First-principles data

PBE0 gives KF2 (#139) a largest site-resolved magnetic moment of 0.48 μB, a saturation magnetization of 0.22 T and an energy of the lowest non-ferromagnetic order relative to the ferromagnetic state of 0.0 meV per magnetic atom.

r²SCAN+U gives LiMoF4 (#13) a largest site-resolved magnetic moment of 1.68 μB, a saturation magnetization of 0.00 T and an energy of the lowest non-ferromagnetic order relative to the ferromagnetic state of -11 meV per magnetic atom.

r²SCAN+U+rVV10 predicts that orthorhombic NdMnO3 (remark: 4f moments left out; the magnetic order is undecided) has a largest site-resolved magnetic moment of 3.36 μB, a saturation magnetization of 0.78 T, an abs((N_↑ − N_↓)/(N_↑ + N_↓)) at E_F of 100 % and an energy of the lowest non-ferromagnetic order relative to the ferromagnetic state of 5 meV per magnetic atom. Measurements on it find an ordered moment of 3.22 μB (for Mn, 1.5 K, neutron powder diffraction).

r²SCAN gives YNiPt2 (#166) a largest site-resolved magnetic moment of 0.57 μB, a saturation magnetization of 0.10 T, an abs((N_↑ − N_↓)/(N_↑ + N_↓)) at E_F of 10 % and an energy of the lowest non-ferromagnetic order relative to the ferromagnetic state of 21 meV per magnetic atom.

GGA-PBE predicts that Heusler Co2FeGe (#225) has a largest site-resolved magnetic moment of 2.86 μB, a saturation magnetization of 1.39 T, an abs((N_↑ − N_↓)/(N_↑ + N_↓)) at E_F of 47 % and an energy of the lowest non-ferromagnetic order relative to the ferromagnetic state of 97 meV per magnetic atom. Experiment gives it a saturation moment per atom of 1.385 μB (full-Heusler).

r²SCAN+rVV10 predicts that EuPb3 (#221) has a largest site-resolved magnetic moment of 6.89 μB, a saturation magnetization of 0.00 T, an abs((N_↑ − N_↓)/(N_↑ + N_↓)) at E_F of 0.0 % and an energy of the lowest non-ferromagnetic order relative to the ferromagnetic state of -23 meV per magnetic atom.

r²SCAN predicts that Gd2PtTl (#123) has a largest site-resolved magnetic moment of 7.25 μB, a saturation magnetization of 1.27 T and an abs((N_↑ − N_↓)/(N_↑ + N_↓)) at E_F of 12 %.

r²SCAN predicts that FeRuIr (#38) has a largest site-resolved magnetic moment of 2.94 μB, a saturation magnetization of 0.00 T, an abs((N_↑ − N_↓)/(N_↑ + N_↓)) at E_F of 0.0 % and an energy of the lowest non-ferromagnetic order relative to the ferromagnetic state of -151.7 meV per magnetic atom.